Simulation summary

As measured, unstrained Bi2Te3 (trigonal, R-3m) has a band gap of 0.13 eV. When Bi₂Te₃ [#166] (under biaxial strain of -1.5% in the (0001) plane) is calculated with HSE06@PBE, the calculated band gap E_g is 0.60 eV.

We ran B3LYP on CdHgTe₂ [#115] and found that its calculated band gap E_g is 0.87 eV.

Experiment gives unstrained Mg (P63/mmc) a band gap of 0 eV (a metal, no gap). When hcp Mg ((101̄0) biaxial strain, ε_∥ = +3%, ε_⊥ = 0) is calculated with LDA, the calculated band gap E_g is 0.00 eV.

When MgGeN2 (Pna21) is measured, the band gap is 4.28 eV (film, optical transmittance). When MgGeN₂ [#166] is calculated with GW (G₀W₀@PBE), the calculated band gap E_g is 3.66 eV.

When Hf₂N [#136] ((001) biaxial strain, ε_∥ = +3.6%, ε_⊥ = 0) is calculated with PBEsol, the calculated band gap E_g is 0.00 eV.

We ran optB88-vdW on In₄S₃Se₃ [#10] (under biaxial strain of +3% in the (001) plane) (remark: doubtful: the gap is so narrow that the bands may be crossed or inverted) and found that its calculated band gap E_g is 0.03 eV.

When SnBeS₂ [#187] is calculated with r2SCAN+rVV10+SOC, the calculated band gap E_g is 1.45 eV.

When Ba2PbTiO6 [P4/mmm] is calculated with PBEsol, the calculated band gap E_g is 0.00 eV.

When BaAl₂HfO₆ [#155] is calculated with HSE06@PBE, the calculated band gap E_g is 4.90 eV.

We ran HSE06@PBE on HfSSe [#160] and found that its calculated band gap E_g is 0.91 eV.

We ran PBE0 on BaPbHf₂O₆ [#123] and found that its calculated band gap E_g is 5.45 eV.

We ran PBE+rVV10L on TiTaO4 [Cmmm] and found that its calculated band gap E_g is 0.00 eV.

We ran LDA (VWN) on Pb2TiRuO6 [P4/mmm] and found that its calculated band gap E_g is 0.00 eV.

When KLaTi₂O₆ [#38] (ε_[001] = +1%, uniaxial) is calculated with mBJ, the calculated band gap E_g is 3.08 eV.

We ran r2SCAN+rVV10 on Sn₃GeO₄ [#8] and found that its calculated band gap E_g is 1.63 eV.

When PtPd₃Ni₂Si₃ [#38] is calculated with PBEsol, the calculated band gap E_g is 0.00 eV.

Experimentally, unstrained HfO2 (phase not stated) has a band gap of 5.8 eV. When HfO₂ [#137] (under uniaxial strain of +1% in the [001] direction, other dimensions fixed) is calculated with PBE, the calculated band gap E_g is 4.69 eV.

Experiment gives unstrained Ga2PAs (alloy, F-43m) a band gap of 2.0 eV (300 K). When CuAu-ordered Ga₂PAs (under biaxial strain of -3% in the (001) plane) is calculated with GW (G₀W₀@LDA), the calculated band gap E_g is 1.40 eV.

We ran r2SCAN+rVV10 on Ta₃W₃N₄ [#99] (ε_[001] = +0.75%, uniaxial) and found that its calculated band gap E_g is 0.00 eV.

When L12 Ni₃Pt [#221] is calculated with r2SCAN+rVV10, the calculated band gap E_g is 0.00 eV.

When BSbGaAl₂As₅ [#160] is calculated with PBE, the calculated band gap E_g is 0.00 eV.

We ran PBE0@PBE on SnWO₅ [#6] (under biaxial strain of +0.5% in the (001) plane) and found that its calculated band gap E_g is 2.76 eV.

We ran rSCAN on a two-dimensional structure of CdZnCl₄ and found that its calculated band gap E_g is 4.64 eV.

When Ga₂NAs [#31] is calculated with HSE06, the calculated band gap E_g is 0.00 eV.

When MgPbO₃ [#62] (under an applied pressure of 5 GPa) is calculated with PW91, the calculated band gap E_g is 0.59 eV.

We ran PBE0 on HfSn3Se8 [P-3m1] and found that its calculated band gap E_g is 1.27 eV.

When Ti2TaNi6Pt3 [Pmm2] is calculated with PBE, the calculated band gap E_g is 0.00 eV.

When GaAlN₂ [#156] (ε_[0001] = +1.5%, uniaxial) is calculated with PBE, the calculated band gap E_g is 2.41 eV.

When NbTiAl₁₀ [#149] is calculated with r2SCAN, the calculated band gap E_g is 0.00 eV.

We ran HSE06 on Hg₂STe [#156] and found that its calculated band gap E_g is 0.00 eV.

When thortveitite-type Mg₂As₂O₇ (under biaxial strain of +3% in the (010) plane) is calculated with PBE0@PBE, the calculated band gap E_g is 5.60 eV.

We ran TPSS on YLuSi2O7 [C2] (+0.8% uniaxial strain along [001]) and found that its calculated band gap E_g is 5.09 eV.